Computed values

Sn2PdCu4Ag in R3m
functional: PBEsol
heat of formation: -0.04 eV per atom

CdCaCl4, 2D sheet, constrained to the CaZnCl4 lattice
functional: HSEsol
electron affinity χ: 3.27 eV

ZrCaSi2 in Amm2, +2% (001) biaxial strain
functional: PET-OMat-S (machine-learned potential)
volume: 20.7 Å3/atom

AlGaInSb3 in P3m1
functional: r2SCAN
volume: 31.2 Å3/atom

lithium scandium tetrafluoride in R-3m
functional: GW (G0W0@PBE)
calculated minimum vertical band gap: 10.37 eV

tin diselenide, 2D sheet
functional: PBE
calculated energy band gap: 0.80 eV

HfAl2SrO6 in P4/mmm, at 6 GPa
functional: PET-OMAD-S (machine-learned potential)
volume: 9.7 Å3/atom

PbSnO2, sheet, -1.5% uniaxial strain along a shortest lattice vector
functional: HSE06
calculated minimum vertical band gap: 3.427 eV

CsCl-type GaNi
functional: revTPSS
volume: 11.8 Å3/atom
experiment: volume 12.02 Å³/atom (diffraction)

HgMnTe2 in P-4m2
functional: PET-OMat-S (machine-learned potential)
remark: not the ground state
lowest zone-center optical phonon frequency (negative if imaginary): 30.03 cm^-1

Al3InP4 in P-43m, -0.5% uniaxial strain along [001]
functional: PBE+D3(BJ)
strain energy E_s: 0.126 meV/atom
uniaxial stress σ (positive in tension): -0.375 GPa

beta-Y2Si2O7 in C2/m, +1.6% biaxial strain in the (100) plane, other dimensions held
functional: PBE
harmonic average of the effective mass of holes over crystal directions: 2.886 m0
strain energy E_s: 5.552 meV/atom
⟨σ_∥⟩ (tension positive): 4.418 GPa

NbWGe2 in Pmmm, at 3 GPa
functional: SCAN
volume: 15.7 Å3/atom

Mo2SSe3 in P-6m2, -0.5% (0001) biaxial strain
functional: SCAN
harmonic average of the effective mass of holes over crystal directions: 1.131 m0

NiMn3SiO7 in P6_3
functional: PBE+U
volume: 11.1 Å3/atom

Zr3HfO8 in P-4m2, under uniaxial strain of +1.6% in the [110] direction
functional: r2SCAN
calculated energy band gap: 4.53 eV